DFT results

Measurements on unstrained Rh (Fm-3m) find a volume of 13.75 Å³/atom (diffraction). Calculations on Rh (+1% uniaxial strain along [110]) with CHGNet 0.3.0 (machine-learned potential) yield an atomic volume of 14 A^3/atom.
Calculations on the Mg-Ni compound Mg$_2$Ni [Fm-3m] with EAM (force field) yield a bulk modulus of 45 GPa.
With MEAM (force field), we obtain for the Ni-Fe-Co compound Ni$_3$Fe$_2$Co$_2$ [Imm2] an atomic volume of 11 A^3/atom.
With r2SCAN+rVV10, we obtain for Cu2CrI6 [R3] an atomic volume of 32 A^3/atom.
With HSE06, we obtain for silver cobalt iodide (AgCoI$_4$) [C2] (remark: doubtful: the run may have ended in a false, metastable or unconverged electronic or spin state) a maximum atom-resolved spin moment of 2.406 Bohr magnetons.
Calculations on magnesium vanadium oxide (Mg$_2$V$_3$O$_8$) [C2/m] with WC yield a net magnetic moment μ of 0.1 μB/atom.
With PBEsol, we obtain for HfZrIr$_2$Co$_2$In$_2$ [P-4m2] (-1.6% biaxial strain in the (001) plane) a net magnetic moment μ of 0.2 μB/atom.
With PBEsol, we obtain for the U-Pt-Sn compound UPtSn [P-62m] (+1.5% uniaxial strain along [1-100], other dimensions held) a net magnetic moment μ of 0.9 μB/atom.